Calculated properties

PBEsol predicts that ordered Mg0.5Zn0.5O (space group Pna2_1, no. 33) has a cell volume per atom of 11.9 Å^3/atom.
r2SCAN gives Ce1 Co1 Sb2 (space group P4/nmm, no. 129) (remark: doubtful) a cell volume per atom of 23.4 Å^3/atom.
r2SCAN predicts that La3 N3 Ni2 P1 Sb1 (space group Cmcm, no. 63) has a cell volume per atom of 17.1 Å^3/atom.
HSE06 gives La1 O8 Sc1 V2 (space group I-4m2, no. 119) a cell volume per atom of 13.4 Å^3/atom.
r2SCAN predicts that Hf1 Mg1 O4 Zn1 (space group Cm, no. 8) has a cell volume per atom of 12.8 Å^3/atom.
optB88-vdW predicts that BaZnO2 (space group Cmcm) has a cell volume per atom of 15.7 Å^3/atom. As measured, BaZnO2 (P3121) has a volume of 17.00 Å³/atom (diffraction).
MACE-MPA-0 (machine-learned potential) gives Ge1 La3 Pt3 (space group P-1, no. 2) a cell volume per atom of 24.2 Å^3/atom.
r2SCAN predicts that Ca1 S2 Y1 (space group P6_3/mmc, no. 194) has a cell volume per atom of 22.1 Å^3/atom.
LDA+U predicts that Cd1 O3 V1 (space group P-1, no. 2) has a cell volume per atom of 13.0 Å^3/atom. Experiment gives Cd1 O3 V1 (Pnma) a volume of 13.39 Å³/atom (diffraction).
r2SCAN predicts that Pb2 Sr1 Te3 (space group P-3m1, no. 164) has a cell volume per atom of 36.0 Å^3/atom.
PET-OMAD-S (machine-learned potential) predicts that niobium diphosphide (NbP2) (space group C2/m, no. 12) has a cell volume per atom of 15.6 Å^3/atom.
r2SCAN predicts that Al1 Cd2 Ir21 (space group Immm, no. 71) has a cell volume per atom of 14.5 Å^3/atom.
r2SCAN gives Ga3BN4 (space group P-43m) a cell volume per atom of 9.8 Å^3/atom.
PET-OMat-S (machine-learned potential) predicts that O5 Ti1 V2 (space group Cmcm, no. 63) has a cell volume per atom of 11.9 Å^3/atom.
PET-OMat-S (machine-learned potential) gives Pd5 Rh1 (space group Cmmm, no. 65) a cell volume per atom of 15.1 Å^3/atom.
r2SCAN predicts that C4 Hf1 W2 Zr1 (space group C2/m, no. 12) has a cell volume per atom of 11.4 Å^3/atom.
PBEsol predicts that C1 Hf1 N2 Ti3 (space group P1, no. 1) has a cell volume per atom of 11.4 Å^3/atom.
BEEF-vdW gives Al1 Nb3 Pt1 W3 (space group R3, no. 146) a cell volume per atom of 16.6 Å^3/atom.
MACE-MPA-0 (machine-learned potential) predicts that MnAg3Se4 (space group I-42m) has a cell volume per atom of 26.2 Å^3/atom.
PET-OMat-S (machine-learned potential) predicts that Au1 Ca1 Ir1 (space group Imma, no. 74) has a cell volume per atom of 19.6 Å^3/atom.
MACE-MPA-0 (machine-learned potential) gives Ag5 Cu3 (space group Pmm2, no. 25) a cell volume per atom of 15.9 Å^3/atom.
HSE06+D3 predicts that Hf4 S5 Se1 Te2 (space group Pm, no. 6) has a cell volume per atom of 25.6 Å^3/atom.
PBEsol predicts that Li3AcP2 (space group P-3m1) has a cell volume per atom of 18.4 Å^3/atom.
PBEsol predicts that Nb1 Ni2 Rh1 (space group P4/mmm, no. 123) has a cell volume per atom of 12.7 Å^3/atom.
PBEsol gives Mg4 S4 Te1 Zn1 (space group Cm, no. 8) a cell volume per atom of 23.7 Å^3/atom.
r2SCAN gives F14 Sr4 Zn3 (space group P-62m, no. 189) a cell volume per atom of 13.5 Å^3/atom. Experiment gives F14 Sr4 Zn3 (Cm) a volume of 13.49 Å³/atom (294 K, diffraction).
MACE-MPA-0 (machine-learned potential) predicts that Ba1 Te4 U1 (space group C2/m, no. 12) has a cell volume per atom of 35.0 Å^3/atom.
HSE06+D3 gives ordered Hf0.2Zr0.8Se2 (space group C2/m, no. 12) a cell volume per atom of 25.9 Å^3/atom.
PBEsol predicts that Na2 O3 Pt1 (space group C2/m, no. 12) has a cell volume per atom of 11.3 Å^3/atom. Measurements on Na2 O3 Pt1 (C2/c) find a volume of 11.23 Å³/atom (diffraction).
PET-MAD-S 1.6 (machine-learned potential) gives Ag1 Nb5 (space group P2/m, no. 10) a cell volume per atom of 17.9 Å^3/atom.
HSE06 predicts that Ag2Al2S2TeSe (space group P1) has a cell volume per atom of 24.3 Å^3/atom.
PET-OMAD-S (machine-learned potential) gives P1 S3 Tl1 (space group Immm, no. 71) a cell volume per atom of 23.7 Å^3/atom. In the lab, it shows a volume of 24.65 Å³/atom (diffraction).